Calculated properties

HSE06 hybrid DFT gives MgHgBeS3 in Imm2 (-4.5% biaxial strain in the (001) plane) a calculated band gap of 2.50 eV.

r2SCAN+SOC gives Ta2C in Fd-3m a calculated band gap of 0.00 eV. Experimentally, Ta2C (hexagonal) has a band gap of 0 eV (metallic, no gap).

DFT-LDA predicts that ordered Ga0.25Al0.75N in R3m has a calculated band gap of 2.92 eV. Experiment gives Ga0.25Al0.75N (alloy, P63mc) a band gap of 5.2 eV (film, doped, 295 K, photoluminescence).

GGA-PBEsol predicts that ordered Ga0.75Al0.25Sb in Amm2 has a calculated band gap of 0.17 eV.

PBEsol+D3 predicts that AlClI2 in P1 has a calculated band gap of 2.47 eV.

HSE12s gives SrCu2O3 in Pmmn (uniaxially strained by -0.5% along [001]) a calculated band gap of 0.00 eV.

WC gives RhPt2Zn in Cmmm (-4.5% biaxial strain in the (001) plane) a calculated band gap of 0.00 eV.

CAM-B3LYP gives rock-salt CaO in Fm-3m (under 8 GPa pressure) a calculated band gap of 8.53 eV. Measurements on CaO (Fm-3m) at ambient pressure find a band gap of 7.03 eV.

HSE06 hybrid DFT predicts that MoPt2Au2 in P-3m1 (+2% uniaxial strain along [1-100]) has a calculated band gap of 0.00 eV.

PBEsol+DMFT predicts that Ti2WSi2 in P4/mbm has a calculated band gap of 0.00 eV.

vdW-DF3-opt1 gives AgCu2Al in P4/mmm a calculated band gap of 0.00 eV.

HSEsol+SOC predicts that AgPd in P3m1 has a calculated band gap of 0.00 eV.

vdW-DF-cx gives cubic antiperovskite Mg3NP a calculated band gap of 1.82 eV.

DD-RSH-CAM gives HfO2 in P42/nmc (+1.5% uniaxial strain along [001]) a calculated band gap of 7.34 eV. Experimentally, unstrained HfO2 (monoclinic, P21/c) has a band gap of 5.8 eV.

SCAN predicts that KTlCu2Cl4 in I222 has a calculated band gap of 2.82 eV.

OFR2 predicts that In2Ga2N3As in Cm has a calculated band gap of 0.00 eV.